Calculated properties

[DFT (PBE)] Ti3VGa4 (P4/mmm): mass density = 6.43 g/cm3, crystal binding energy relative to isolated atoms = 4.36 eV per atom, DOS at the Fermi level = 0.70 per eV per atom
[HSE06 hybrid DFT] BiAsTeS₂ (P2₁/c, No. 14): computed minimum direct band gap = 1.80 eV
[DFT (PBE)] MgZrBr₃Cl₃ (P3̄1m, No. 162): computed bandgap energy = 3.40 eV
[r2SCAN meta-GGA] La₂Co₂Te (P6₃/mmc, No. 194): mass density = 6.77 g/cm3, ΔE vs. competing phases = 58 meV atom⁻¹, crystal binding energy relative to isolated atoms = 4.62 eV per atom, DOS at the Fermi level = 0.40 per eV per atom
[HSE06+D3] SrIBr (Pnma, No. 62): computed bandgap energy = 4.48 eV [expt.: optical gap = 5.7 eV (78 K)]
[r2SCAN meta-GGA] TiNbSi (Pnma): atomic volume = 15.8 Å³ per atom
[r2SCAN+U] Sr2VMoO6 (I4/m): maximum altermagnetic splitting ΔE_max = 0.24 eV, mean altermagnetic band splitting = 0.064 eV, energy by which the lowest altermagnetic ordering is favored over its best non-AM competitor = 25.1 meV per magnetic atom
[r2SCAN meta-GGA] TaRhSn (P6₃/mmc, No. 194): formation energy from the elements = -0.29 eV per atom
[r2SCAN+rVV10] CsPbAs (P3m1, No. 156): mass density = 6.19 g/cm3, crystal binding energy relative to isolated atoms = 2.78 eV per atom
[r2SCAN meta-GGA] MnSbF₈ (P1̄, No. 2): formation energy from the elements = -2.55 eV per atom
[r2SCAN+rVV10] TaSbI₂F₆ (P1̄, No. 2), spin-paired calculation: atomic volume = 22.9 Å³ per atom
[r2SCAN meta-GGA] fluorite-type CuAl2 (Fm-3m): magnetic moment per atom = 0.00 μB per atom
[r2SCAN+rVV10] K₂CuAuCl₆ (C2/m, No. 12): computed bandgap energy = 0.11 eV
[r2SCAN meta-GGA] Cs2RbHgF5 (I4/mcm): magnetic moment per atom = 0.00 μB per atom
[r2SCAN+rVV10] Cs₂Ag₂HfS₄ (C222, No. 21): magnetic moment per atom = 0.00 μB per atom
[r2SCAN meta-GGA] LiNbF₆ (R3̄, No. 148): atomic volume = 13.4 Å³ per atom
[r2SCAN+U] Cs₄NiOF₄ (P4/nmm, No. 129): mass density = 5.00 g/cm3, ΔE vs. competing phases = 84 meV atom⁻¹
[r2SCAN+D4] tetragonal YOCl (P4/nmm, No. 129): magnetic moment per atom = 0.00 μB per atom
[r2SCAN meta-GGA] CaLaBi (I4/mmm): mass density = 6.37 g/cm3, ΔE vs. competing phases = 12 meV atom⁻¹, crystal binding energy relative to isolated atoms = 3.68 eV per atom, DOS at the Fermi level = 0.55 per eV per atom
[DFT (PBE)] PtP (P6₃/mmc, No. 194): mass density = 11.67 g/cm3, ΔE vs. competing phases = 313 meV atom⁻¹, crystal binding energy relative to isolated atoms = 4.78 eV per atom, DOS at the Fermi level = 0.45 per eV per atom
[r2SCAN+U] CoCrO₃ (R3̄, No. 148): energy difference ΔE = E(AFM) − E(FM) with both states in the same structure = -62.9 meV per magnetic atom, Δ(E_AFM − EFM) per +1% volumetric strain = 3.40 meV per magnetic atom, relative volume excess of the ferromagnetic state over the antiparallel spin state = 0.51 %, FM/AFM ratio of local magnetic moment magnitudes = 1.07, relative reduction in EFM − E_AFM at ΔV/V = +1% = 5.4 %, energy difference EFM − E_AFM at the same geometry = 63 meV per magnetic atom
[r2SCAN meta-GGA] Sr₂GaUO₆ (P2₁/c, No. 14): formation energy from the elements = -3.12 eV per atom
[r2SCAN meta-GGA] FrAtBr (Cmmm, No. 65): formation energy from the elements = -1.29 eV per atom
[DFT (PBE)] CePd2In (P63/mmc): magnetic moment per atom = 0.18 μB per atom
[r2SCAN meta-GGA] Ta₂Nb₃B₄N₃ (P6̄m2, No. 187): mass density = 10.07 g/cm3, ΔE vs. competing phases = 118 meV atom⁻¹, crystal binding energy relative to isolated atoms = 7.19 eV per atom, DOS at the Fermi level = 0.30 per eV per atom
[r2SCAN+rVV10] ScU₃Sb₂Te₃ (P6₃/mcm, No. 193): formation energy from the elements = -0.94 eV per atom
[HSE06 hybrid DFT] LiLaS₂ (P3m1, No. 156): computed bandgap energy = 3.78 eV
[PBEsol+DMFT at 600 K with U = 4 eV and a fixed double counting, paramagnetic] Co₂Ni (Pnma, No. 62), u: 4.0, double counting: fixed, kelvin: 600: PM-state E_gap (DMFT) = 0.0 eV, ratio of the DMFT effective mass to the band mass = 1.7, DMFT-calculated electronic heat capacity coefficient per f.u. = 42.3 mJ/(mol K²), largest long-lived local moment along one axis in paramagnetic DMFT = 0.8 Bohr magnetons, largest instantaneous local magnetic moment along one axis from DMFT = 1.62 Bohr magnetons
[r2SCAN+rVV10] TaO2Cl2 (P-1): mass density = 4.69 g/cm3, crystal binding energy relative to isolated atoms = 5.50 eV per atom
[DFT (PBE)] KBrF₄ (I4/mcm, No. 140): mass density = 2.83 g/cm3, ΔE vs. competing phases = -105 meV atom⁻¹, crystal binding energy relative to isolated atoms = 2.82 eV per atom
[HSE06 hybrid DFT] Tl₂MnPdF₆ (P4/mmm, No. 123): computed minimum direct band gap = 3.05 eV, mass density = 7.13 g/cm3
[PBEsol+DMFT at 600 K with U = 6.4 eV] MnV₂O₄ (I4₁/a, No. 88), u: 6.4, double counting: following, kelvin: 600: magnetic-ion contribution to the states at the poorer edge of the DMFT gap (0 if there is no gap or a wide band sets it) = 85 %